| Compound | Space group | Case | Theory | Remark | Result | expt. |
|---|---|---|---|---|---|---|
| monoclinic NaBaMnF6 | Cc | - | PBE+U | - | net magnetization 0.4 μ_B/atom | - |
| 4H-SiC | P63mc | +1.5% biaxial strain in the (0001) plane, other dimensions held | Tersoff (force field) | without LO-TO splitting | ω_max(Γ) 971 cm-1 | unstrained SiC (3-layer polytype, F-43m): highest zone-centre phonon 795 cm⁻¹ (Raman) |
| Sr2MoReO6 | Fm-3m | - | DFT-PBEsol | - | crystal density 7.502 g/cm^3; mean NN distance 2.132 Å; lattice constant a 7.884 Å; average of the 6 shortest interatomic distances from the Mo site 1.974 Å | - |
| orthorhombic InGaPSb | Pmm2 | (100) biaxial strain, ε∥ = +2.4%, ε⊥ = 0 | DFT-PBE | without LO-TO splitting | ω_max(Γ) 274 cm-1 | - |
| L12 PtNi3 | Pm-3m | - | SCAN | - | electronic density of states near the Fermi level (within about 0.2 eV) 1.197 states/eV per atom; average Fermi velocity 2.883 10⁵ m/s; spin polarization near EF -73.52 %; highest spin moment of any atom 0.922 Bohr magnetons | - |
| rhombohedral FeCo2Au4 | R-3m | - | PET-OMat-S (machine-learned potential) | - | elastic stiffness c44 34.26 GPa | - |
| LiNbO3-type lithium metatantalate | - | - | DFT (LDA) | - | Voigt–Reuss–Hill shear modulus 94.65 GPa; Young's modulus E in the Hill approximation 231.8 GPa; elastic stiffness c11 248.6 GPa; elastic stiffness c12 57.95 GPa; elastic stiffness c13 93.60 GPa | shear modulus 92.02 GPa (trigonal, 298 K, Hill average of single-crystal elastic constants), Young's modulus 200 GPa (approximate value), C11 229.8 GPa (single crystal, 298 K, constant electric field), C12 47 GPa (single crystal, 298 K, constant field), C13 81.2 GPa (single crystal, constant electric field) |
| defect chalcopyrite zinc indium telluride | - | - | DFT-PBEsol | - | lowest zone-centre optic mode frequency (negative when imaginary) 49.34 cm-1 | - |
| ErMnAs3 | Pbcm | - | DFT-PBE | - | mean atomic volume 19 A^3/atom | - |
| tetragonal HfSnO4 | P-4m2 | - | DFT (r2SCAN) | - | formation energy per atom -2.8 eV/atom | - |
| orthorhombic NbV3O8 | Cmmm | - | MACE-MPA-0 (machine-learned potential) | - | Voigt–Reuss–Hill shear modulus 42.47 GPa; Young's modulus E in the Hill approximation 118.7 GPa | - |
| CuNiTe2 | R-3m | - | DFT-PBEsol | - | electronic density of states near the Fermi level (within about 0.2 eV) 0.635 states/eV per atom; average Fermi velocity 6.488 10⁵ m/s | - |
| rhombohedral Mg2Zn3S3Se2 | R3m | - | PBE+D3 | doubtful: it includes the strain energy of another functional's geometry | formation energy per atom -1.0 eV/atom | - |
| orthorhombic Ni5Al3 | Cmmm | - | DFT (LDA) | - | mean atomic volume 11 A^3/atom | - |
| orthorhombic GeSiCSn | Pmn2_1 | +1% [001] uniaxial strain | MACE-MPA-0 (machine-learned potential) | - | energy difference ΔE with respect to the unstrained lattice 0.395 meV/atom; σ_uniaxial (tensile > 0) 0.686 GPa | - |
| cubic InAlO3 | Pm-3m | - | DFT (r2SCAN) | - | electronic density of states near the Fermi level (within about 0.2 eV) 0.162 states/eV per atom; Voigt–Reuss–Hill shear modulus 102.4 GPa; Young's modulus E in the Hill approximation 263.5 GPa; elastic stiffness c11 323.0 GPa; elastic stiffness c12 147.3 GPa; elastic stiffness c44 113.4 GPa | - |